Formula & Space group & System & Method & Result & measured \\
\hline
TlNi3F7 & Imma & - & DFT (r2SCAN) & largest local magnetic moment (spin contribution) 1.770 μB & - \\
triclinic Na2H4NiSe2O10 & P-1, triclinic & biaxially strained by +2% in the (100) plane, cell otherwise fixed & mBJ & largest local magnetic moment (spin contribution) 1.848 μB & - \\
hexagonal GdHgTl & P63/mmc, hexagonal & - & DFT (PBE) & largest local magnetic moment (spin contribution) 6.867 μB & - \\
rhombohedral AlBiFe2O6 & R3, rhombohedral & - & DFT (PBE) & largest local magnetic moment (spin contribution) 3.659 μB; directional harmonic mean hole mass ⟨1/m_h*⟩⁻¹ 1.602 m0 & - \\
trigonal MnAs2O6 & P-31m, trigonal & - & RPBE & largest local magnetic moment (spin contribution) 4.628 μB & - \\
cubic perovskite rubidium trifluoromanganate & - & - & DFT (PBE) & largest local magnetic moment (spin contribution) 4.786 μB & - \\
tetragonal K2Ni6O7 & P42/mnm, tetragonal & - & DFT (r2SCAN) & largest local magnetic moment (spin contribution) 1.630 μB & - \\
rhombohedral MnSe (manganese monoselenide) & R-3m, rhombohedral & - & DFT (r2SCAN) & largest local magnetic moment (spin contribution) 4.302 μB & - \\
LiSnVO4 & Imma & - & PBE+U & largest local magnetic moment (spin contribution) 1.890 μB & - \\
hexagonal BaFe2S4 & P6322, hexagonal & +2% strain applied along the [11-20] axis & PBEsol+U & largest local magnetic moment (spin contribution) 3.512 μB & - \\
orthorhombic NaFeF3 (sodium iron trifluoride) & Cmcm, orthorhombic & - & PBE+U & largest local magnetic moment (spin contribution) 3.780 μB & NaFeF3 (Pnma): ordered moment 4.242 μB (for Fe, powder neutron diffraction) \\
monoclinic Mn5SbO12 & C2/m, monoclinic & biaxially strained by +3.6% in the (001) plane, cell otherwise fixed & PBE+D3(BJ) & largest local magnetic moment (spin contribution) 2.928 μB; avg. in-plane stress (+ = tension) 12.06 GPa & - \\
CuIn2GeO6 & P-6m2 & +3% biaxial strain in the (11-20) plane & DFT (r2SCAN) & largest local magnetic moment (spin contribution) 0.748 μB & - \\
triclinic Ca2CuVF10 & P-1, triclinic & - & PBE+U & largest local magnetic moment (spin contribution) 0.980 μB & - \\
rhombohedral LaYCr2O6 & R3, rhombohedral & pressure: 7.5 GPa & RPBE & largest local magnetic moment (spin contribution) 2.597 μB & - \\
tetragonal EuRh8CoSi2 & I41/amd, tetragonal & - & PBE+U & largest local magnetic moment (spin contribution) 6.640 μB & - \\